Calculated properties

DFT-r2SCAN predicts that Cr<sub>3</sub>Li<sub>8</sub>Si<sub>6</sub>F<sub>6</sub> (I4/mmm, tetragonal) has a shear modulus G of 69 GPa and a modulus of elasticity in tension of 167 GPa. r2SCAN+U gives delafossite CuLaO<sub>2</sub> (R-3m, rhombohedral) a shear modulus G of 27 GPa and a modulus of elasticity in tension of 75 GPa. r2SCAN+U gives TaCrO<sub>4</sub> (P2/m, monoclinic) a shear modulus G of 67 GPa and a modulus of elasticity in tension of 176 GPa. Measurements on TaCrO4 (alloy, P42/mnm) find a shear modulus of 107 GPa and a Young's modulus of 268 GPa. DFT-r2SCAN gives WGd<sub>2</sub>O<sub>6</sub> (P2<sub>1</sub>2<sub>1</sub>2<sub>1</sub>, orthorhombic) a shear modulus G of 61 GPa and a modulus of elasticity in tension of 161 GPa. DFT-r2SCAN gives sulvanite Cu3NbTe4 (P-43m) a shear modulus G of 23 GPa and a modulus of elasticity in tension of 57 GPa. DFT-r2SCAN gives Al<sub>16</sub>SiSb<sub>15</sub> (I-43m, cubic) a shear modulus G of 27 GPa and a modulus of elasticity in tension of 70 GPa. DFT-r2SCAN gives Ta<sub>2</sub>Zr<sub>2</sub>HfO<sub>11</sub> (C2, monoclinic) a shear modulus G of 41.6 GPa and a modulus of elasticity in tension of 116 GPa. DFT-r2SCAN gives IrLi<sub>4</sub>H<sub>5</sub> (I4/m, tetragonal) a shear modulus G of 36 GPa and a modulus of elasticity in tension of 87 GPa. DFT-r2SCAN gives Ag2CdSiO4 (I-4) a shear modulus G of 17 GPa and a modulus of elasticity in tension of 49 GPa. r2SCAN+U predicts that CoMg<sub>17</sub>O<sub>18</sub> (P-3m1, trigonal) has a shear modulus G of 131 GPa and a modulus of elasticity in tension of 312 GPa. DFT-r2SCAN gives PtBa<sub>2</sub>O<sub>3</sub> (Immm, orthorhombic) a shear modulus G of 50 GPa and a modulus of elasticity in tension of 128 GPa. DFT-r2SCAN gives GeMoO<sub>4</sub> (C2/m, monoclinic) a shear modulus G of 126 GPa and a modulus of elasticity in tension of 326 GPa. DFT-r2SCAN predicts that Ir<sub>3</sub>La<sub>6</sub>O (Cmc2<sub>1</sub>, orthorhombic) has a shear modulus G of 14 GPa and a modulus of elasticity in tension of 38 GPa. DFT-r2SCAN predicts that Fe3CoSi4 (P1) has a shear modulus G of 139 GPa and a modulus of elasticity in tension of 347 GPa. DFT-r2SCAN gives TmAgTe2 (P-421m) a shear modulus G of 24 GPa and a modulus of elasticity in tension of 61 GPa. DFT-r2SCAN predicts that GaP (P6<sub>3</sub>mc, hexagonal) has a shear modulus G of 58 GPa and a modulus of elasticity in tension of 142 GPa. When GaP (F-43m) is measured, the shear modulus is 55.3 GPa (isotropic average of measured elastic constants) and the Young's modulus is 142 GPa. r2SCAN+rVV10 predicts that KAuS (C2/m) has a shear modulus G of 6 GPa and a modulus of elasticity in tension of 16 GPa. DFT-r2SCAN predicts that cubic CdO2 (Pa-3) has a shear modulus G of 39 GPa and a modulus of elasticity in tension of 107 GPa. DFT-r2SCAN predicts that Zr<sub>2</sub>MgN<sub>3</sub> (Immm, orthorhombic) has a shear modulus G of 162 GPa and a modulus of elasticity in tension of 392 GPa. DFT-PBEsol predicts that ReHf<sub>2</sub>B<sub>2</sub> (P4/mbm, tetragonal) has a shear modulus G of 181 GPa and a modulus of elasticity in tension of 437 GPa. r2SCAN+rVV10 predicts that ThGd<sub>2</sub>CaAs<sub>4</sub> (R-3m, rhombohedral) has a shear modulus G of 46 GPa and a modulus of elasticity in tension of 113 GPa. DFT-r2SCAN gives Sc<sub>8</sub>AsSe<sub>7</sub> (Fm-3m, cubic) a shear modulus G of 46 GPa and a modulus of elasticity in tension of 117 GPa. DFT-PBEsol gives Tl<sub>2</sub>Sb<sub>2</sub>O<sub>9</sub>P<sub>2</sub> (P2<sub>1</sub>/c, monoclinic) a shear modulus G of 11 GPa and a modulus of elasticity in tension of 28 GPa. DFT-r2SCAN predicts that NbNaSiO<sub>5</sub> (Pnma, orthorhombic) has a shear modulus G of 62 GPa and a modulus of elasticity in tension of 156 GPa.